{"compound": "SrBi4Ti4O15", "space_group": "Cmcm", "method": "HSE06", "average volume per atom [Å3/atom]": 12.5}
{"compound": "AlW3O8", "space_group": "P-1", "method": "r²SCAN+U", "average volume per atom [Å3/atom]": 10.7}
{"compound": "Ag2CdGeO4", "space_group": "I-4", "method": "r²SCAN", "average volume per atom [Å3/atom]": 14.0}
{"compound": "Ag2CuSbTe4", "space_group": "I-42m, no. 121", "method": "HSEsol", "average volume per atom [Å3/atom]": 30.3}
{"compound": "GaS (gallium sulfide)", "space_group": "R3m, no. 160", "measured": "GaS (P63/mmc): volume = 21.57 Å³/atom (diffraction)", "method": "r²SCAN", "average volume per atom [Å3/atom]": 22.6}
{"compound": "GeNi4O8Ti", "space_group": "R3m, no. 160", "method": "r²SCAN+U", "average volume per atom [Å3/atom]": 10.3}
{"compound": "Cs2CdSnSe4 (cesium cadmium tin selenide)", "space_group": "I-42m, no. 121", "method": "r²SCAN+rVV10", "average volume per atom [Å3/atom]": 32.8}
{"compound": "Y3NbO (yttrium niobium oxide)", "space_group": "Pm-3m, no. 221", "method": "r²SCAN+rVV10", "average volume per atom [Å3/atom]": 21.5}
{"compound": "MgMnN2 (magnesium manganese nitride)", "space_group": "R-3m, no. 166", "method": "r²SCAN", "average volume per atom [Å3/atom]": 9.0}
{"compound": "Ca5Al6O14", "space_group": "Cmc21", "measured": "volume = 12.70 Å³/atom (diffraction)", "method": "r²SCAN", "average volume per atom [Å3/atom]": 12.7}
{"compound": "In2TiF6", "space_group": "P-3m1", "method": "HSE06+D3", "average volume per atom [Å3/atom]": 17.8}
{"compound": "Ni4Zn3Ge (nickel zinc germanide)", "space_group": "I4/mmm, no. 139", "method": "r²SCAN", "average volume per atom [Å3/atom]": 11.7}
{"compound": "Ag2S3Si", "space_group": "P21/c, no. 14", "method": "HSE06", "average volume per atom [Å3/atom]": 22.1}
{"compound": "Cd2ZnSe2S", "space_group": "Imm2", "method": "r²SCAN", "average volume per atom [Å3/atom]": 25.4}
{"compound": "CuGeNO", "space_group": "Pmc21, no. 26", "method": "HSE06", "average volume per atom [Å3/atom]": 13.5}
{"compound": "Ho2Ir2Si", "space_group": "C2/c", "method": "r²SCAN", "average volume per atom [Å3/atom]": 19.4}